Calculated properties

Within GFN1-xTB (tight binding), 3C-SiC [No. 216] (under biaxial strain of -0.5% in the (001) plane) is found to have a cell volume per atom of 11.2 Å3/atom. In experiments on unstrained SiC (F-43m), the volume is 10.35 Å³/atom (diffraction).

Within PBEsol, CeLiBi [F-43m] is found to have a cell volume per atom of 25.2 Å3/atom.

Within LDA, Fe3ZnC [No. 221] (under biaxial strain of +0.8% in the (001) plane) is found to have a cell volume per atom of 10.2 Å3/atom.

Hf2CAs [No. 166] was studied in PBE, where its cell volume per atom equals 16.0 Å3/atom.

ReO3-type WO3 was studied in r2SCAN, where its cell volume per atom equals 13.7 Å3/atom. As measured, WO3 (P21/c) has a volume of 13.22 Å³/atom (diffraction).

Co2AlCu [P-6m2] was studied in PBE, where its cell volume per atom equals 11.9 Å3/atom.

Within MACE-MPA-0 (machine-learned potential), V5B2Si [I4/mcm] (+3% uniaxial strain along [110]) is found to have a cell volume per atom of 11.5 Å3/atom. Experimentally, unstrained V5B2Si (I4/mcm) has a volume of 11.38 Å³/atom (diffraction).

chalcopyrite ZnSnSb2 (at p = 4 GPa) was studied in SCAN, where its cell volume per atom equals 29.0 Å3/atom.

Within r2SCAN, kesterite-type Cu2ZnGeTe4 (under biaxial strain of -0.8% in the (001) plane) is found to have a cell volume per atom of 27.0 Å3/atom.

Within PBE, InScO3 [R-3c] is found to have a cell volume per atom of 12.7 Å3/atom.

Within AM05, Li2HfMoO6 [No. 146] (under biaxial strain of +1.6% in the (0001) plane) is found to have a cell volume per atom of 11.7 Å3/atom.

GaAlB2N4 [No. 8] (under biaxial strain of -1.2% in the (001) plane) was studied in PBEsol, where its cell volume per atom equals 8.1 Å3/atom.